Calculated properties

B8 MgTe / TPSSh / theoretical Eg (direct): 2.801 eV; vs measured: MgTe (F-43m): band gap = 3.5 eV (quoted in the Experimental column of Table 1)
BaSrTi2N4 (I-4) / PBEsol+DMFT / long-time d-shell moment in the paramagnet (maximum over sites): 0.029 μB / maximum equal-time d-shell moment: 1.377 μB
In3IrAu2 (P4/mmm) / r²SCAN (remark: without LO-TO splitting) / highest-frequency Γ mode without LO–TO splitting: 159 cm-1
HfRhPtAl (I-4m2) / vdW-DF3-opt1 / V/N: 15.6 Å3/atom
Co4AlIn2Ge (Pmmm) / rVV10 (remark: doubtful: it includes the strain energy of another functional's geometry) / E_form: 0.05 eV atom⁻¹
CdHg2Zn2Se5 (R3m), +1.2% biaxial strain in the (0001) plane / MS-PBEl / E_strained − E_unstrained: 2.072 meV/atom / direction-averaged in-plane stress σip (positive for tension): 1.007 GPa
Zn3MoO6 (R3) / GGA-PBEsol / directional harmonic mean hole mass ⟨1/mh*⟩⁻¹: 0.962 m_e / isotropic shear modulus μ (Hill approximation): 33.08 GPa / E_Hill: 90.02 GPa / C11: 202.3 GPa / C12: 102.1 GPa
WMoTiC3 (P-6) / HSE / theoretical Eg: 0.00 eV
Lu3ScHf2C4 (C2) / PET-MAD-S 1.6 (machine-learned potential) / aggregate shear-wave velocity VS: 2.914 km s⁻¹ / θD from the mean sound velocity: 377.8 K
BaCaIn2N2 (Imma), on the lattice of BaSrIn2N2 / WC / theoretical Eg: 0.00 eV
Mg2HfTiN4 (P2/m), +1% uniaxial strain along [001] / r²SCAN / V/N: 10.5 Å3/atom
ZrPtCoAl (F-43m) / rev-vdW-DF2 (remark: not the ground state) / V/N: 15.5 Å3/atom
CuPdP (F-43m) / vdW-DF-cx / DOS within ~0.2 eV of EF: 0.493 states/eV per atom / Fermi velocity averaged over the Fermi surface: 7.814 10⁵ m/s
Mg2ZrO4 (Imma) / r²SCAN / E_form: -3.22 eV atom⁻¹
SnTiPtSe6 (R3) / r2SCAN+D3(BJ) / E_form: -0.66 eV atom⁻¹
pyrochlore Lu2V2O7 (Fd-3m), +2.4% uniaxial strain along [110], other dimensions held / r²SCAN (remark: without LO-TO splitting) / highest-frequency Γ mode without LO–TO splitting: 740 cm-1